Computed values

DFT-r2SCAN gives ZnCuAgGeTe₄ (I4̄) (temperature: 300, grain: 20) a lattice thermal conductivity along the c axis at room temperature (BTE, r2SCAN) of 3.47 W m⁻¹ K⁻¹.
AMSET without the carriers' screening of phonons (r²SCAN's bands fitted to HSE06's, with spin-orbit coupling) gives CaGa2S4 (Cccm) a μe (AMSET, 600 K) of 11 cm²/Vs, a (S²σ)_max (n-type, T = 600 K, AMSET) of 5.5 μW/(cm K²), a S (AMSET, ne = 10¹⁹ cm⁻³, T = 600 K) of -387 μV K⁻¹, a maximum n-type thermoelectric figure of merit at 600 K for an assumed κL of 0.29, a μe (AMSET, 600 K, second-best axis) of 7 cm²/Vs and a Fröhlich scattering rate for electrons in the pristine material at 600 K of 270.0 per ps.
a learned potential, quasi-harmonic to first order, on a structure that the potential relaxed and DFT didn't predicts that Tb2Rh4Ga3 (Cmce) has an orientationally averaged coefficient of linear thermal expansion α at room temperature from a machine-learned interatomic potential of 10.0 ppm/°C, an average linear CTE (300–1000 K, MLIP) of 10.4 ppm/°C, a Grüneisen parameter γ at room temperature (MLIP) of 1.84, a thermal pressure coefficient αK_T at room temperature (MLIP) of 4.32 MPa/K, a MLIP-predicted coefficient of thermal expansion αa at room temperature of 14.9 ppm/°C and a b-axis CTE at room temperature (ML potential) of 11.3 ppm/°C.
r²SCAN+rVV10 gives NbBa₃As₃O (Pnma) a G of 17 GPa and a modulus of elasticity of 44 GPa.
r²SCAN+rVV10, for the best-conducting or the mean polarisation gives the lithium lanthanum selenide LiLa₃Se₄ (Pm3̄m) a ħω at interband Im ε = 1 (best-conducting or mean polarization) of 1.11 eV.
DFT-r2SCAN predicts that SrGaBO₃F₂ (P6̄2c) has a magnetic moment per atom of 0.00 μ_B/atom.
DFT-r2SCAN predicts that the lithium lutetium selenide LiLuSe₂ (R3̄m) has a heat of formation of -1.91 eV per atom.
AMSET (on r²SCAN's bands) predicts that K4TeO4 (P-1) has a photodiode electron mobility μn of 1.1 cm²/Vs and a μh (photodiode) of 0.5 cm²/Vs.
r²SCAN+rVV10 predicts that double perovskite ReBa₂LiO₆ (Fm3̄m) has a G of 52 GPa and a modulus of elasticity of 133 GPa.
r²SCAN with the coupling to phonons predicts that Mg₇In₅ intermetallic (Cmmm) (spin-orbit: if heavy) has a linear specific heat coefficient γel (r2SCAN, incl. any SOC correction) of 14.28 mJ/(mol K²).
r²SCAN+rVV10 gives Y4C5 (Pbam) an intermediate-to-maximum principal plasma frequency ratio of 0.88, a solar-weighted absorptance of a planar surface of 59 %, a T_vis (daylight, 10 nm thick film) of 52 %, a quasi-static Q_LSPR (−ε1/ε2) at 633 nm of 0.00, a reflectivity R(λ = 633 nm) of 32 % and a 633 nm reflectivity contrast between light polarizations of 5 points.
DFT-r2SCAN predicts that Mn₅Co intermetallic (Cmmm) has a maximum atomic magnetic moment μ_max of 3.62 μ_B, a μ_0M_s of 0.00 T and an absolute value of the spin polarization at EF of 0.00 %.
DFT-r2SCAN predicts that a (310)-oriented surface of Ta₃O₇F (Cmm2) has a surface formation energy of 0.85 J/m².
Boltzmann equation in the hybrid HSE06 predicts that the strontium calcium oxide SrCa₃O₄ (C2/m) (temperature: 300) has a direction-averaged lattice thermal conductivity κ_lat at room temperature from the HSE06 phonon BTE of 7.40 W m⁻¹ K⁻¹, a HSE06 Boltzmann-transport lattice thermal conductivity κl along the poorest-conducting direction at room temperature of 6.25 W m⁻¹ K⁻¹, a κL anisotropy (max/min) at room temperature from the HSE06 phonon BTE of 1.41, a mean ratio of phonon linewidth to phonon frequency at room temperature from the Boltzmann equation with HSE06 force constants of 2.12 % and a proportion of lattice thermal conductivity due to interband phonon tunnelling at room temperature (Boltzmann transport, HSE06) of 4.66 %.
ensemble Monte Carlo (on r²SCAN's valleys corrected by HSE06, with an input set by hand) predicts that the cadmium zinc telluride Cd₂ZnTe₃ (Cc) (bands: hse06, direction: fastest, kelvin: 300, field: 100, length: 50, screening: 0.062) (remark: with an input chosen by hand) has a peak electron drift velocity of 1.48 10⁷ cm/s, a relative decrease in electron velocity between the peak-velocity field and twice that field of 33 %, an electron drift velocity under an applied field of 100 kV/cm of 0.63 10⁷ cm/s and an average electron transit velocity for the first 50 nm traveled in a 100 kV/cm field of 3.59 10⁷ cm/s.
perturbation theory (r²SCAN) predicts that B4 MgSe has an electronic contribution to the dielectric constant as entered in AMSET of 4.2.
When Cu3Sb (phase not stated) is measured, the formation enthalpy is -2.5 kcal/mol, or -0.0271 eV/atom (298 K). DFT-r2SCAN predicts that beta-Cu₃Sb has a heat of formation of 0.21 eV per atom.
r²SCAN with independent particles and HSE06's gap, at 589 nm predicts that the gallium sulfide Ga₂S₅ (C2/m) has an optical birefringence at λ = 589 nm (provided ħω is below the direct bandgap) of 1.292 and a real part of the refractive index at 589 nm (provided the direct gap exceeds the photon energy) of 3.19.
DFT-r2SCAN predicts that the sodium terbium selenide NaTbSe₂ (R3̄m) has a volume of 25.7 Å³/atom.
When SrGeO3 (C2/c) is measured, the volume is 15.91 Å³/atom (293 K, diffraction). DFT-r2SCAN gives SrGeO3 (R-3) a volume of 12.8 Å³/atom.
DFT-r2SCAN gives YPt₂Au₃ intermetallic (P6̄2m) a volume of 18.9 Å³/atom.
DFT-HSE06 gives the dysprosium gallium oxide Dy₃GaO₆ (Cmc2₁) (remark: 4f levels left out) a calculated Eg of 5.34 eV.
DFT-HSE06 predicts that InGeO3 (P-31m) has a κph(300 K) along a from HSE06 Boltzmann transport calculations of 22.07 W m⁻¹ K⁻¹, a κL along b at room temperature (BTE, HSE06) of 22.07 W m⁻¹ K⁻¹, a lattice thermal cond. κ_latt ∥ c (T = 300 K, HSE06, Boltzmann eq.) of 17.05 W m⁻¹ K⁻¹, a phonon mean-free-path at a normalised accumulated thermal conductivity of 0.5 at room temperature (Peierls–Boltzmann equation, HSE06) of 226.9 nm, a κL,avg (300 K, isotopically pure, BTE, HSE06) of 20.59 W m⁻¹ K⁻¹ and a fractional four-phonon scattering rate Γ4/Γ_tot of heat-carrying phonons at room temperature from the HSE06 Boltzmann transport equation (BTE) of 5.0 %.
PBEsol, with HSE06's band energies gives the indium aluminum telluride InAlTe₃ (Cc) a relative contribution of acoustic phonons to the resistivity for conduction electrons, to the nearest 5 per cent of 5 %, a momentum relaxation time τm of electrons of 32 fs, an electron mobility along the highest-mobility axis (full matrix elements) of 240 cm²/Vs, a magnitude of the thermoelectric power α for electron doping of 10¹⁸ cm⁻³ within that model of 380 μV K⁻¹, a m*_DOS (electrons, HSE06 bands) of 0.45 m_e and an acoustic-phonon contribution to the hole resistivity, to the nearest 5% of 10 %.